[r2SCAN+D4] LiOH·H2O in Pm: theoretical smallest direct gap = 5.58 eV
[hybrid DFT (HSE06)] Na₂Cd(CO₃)₂ in R3̄, #148: theoretical smallest direct gap = 5.78 eV
[HSEsol] Cs₂NaGaAs₂ in Ibam, #72: theoretical smallest direct gap = 1.78 eV, mass density = 4.60 g/cm^3
[r2SCAN+U+rVV10] GaWCl₆ in P2₁/m, #11: theoretical smallest direct gap = 3.93 eV
[hybrid DFT (HSE06)] Sc₃C₂Cl in C2/m, #12: theoretical smallest direct gap = 0.79 eV
[DFT (r2SCAN)] Rb5FeO4 in Pmn21: theoretical smallest direct gap = 1.46 eV
[r2SCANh] NaBi₃O₄Cl₂ in Amm2, #38: theoretical smallest direct gap = 3.86 eV, mass density = 7.09 g/cm^3, energy above the convex hull of competing phases = -25 meV per atom [observed: NaBi3O4Cl2 (alloy, I4/mmm): band gap 3.04 eV (UV-vis diffuse reflectance)]
[hybrid DFT (HSE06)] Ba₃Pt₃F₁₆ in P1̄, #2: theoretical smallest direct gap = 3.17 eV
[hybrid DFT (HSE06)] NaZnAuO2 in P4/nmm: theoretical smallest direct gap = 1.67 eV, mass density = 6.12 g/cm^3, energy above the convex hull of competing phases = 333 meV per atom
[hybrid DFT (HSE06)] Ca₂ZrGeN₄ in I4̄, #82: theoretical smallest direct gap = 4.32 eV
[hybrid DFT (HSE06)] wurtzite BAs in P63mc: theoretical smallest direct gap = 2.98 eV [observed: BAs (F-43m): smallest direct gap 4.12 eV (298 K, ellipsometry)]
[hybrid DFT (HSE06)] Ag₂PtI₆ in P3̄1m, #162: theoretical smallest direct gap = 1.43 eV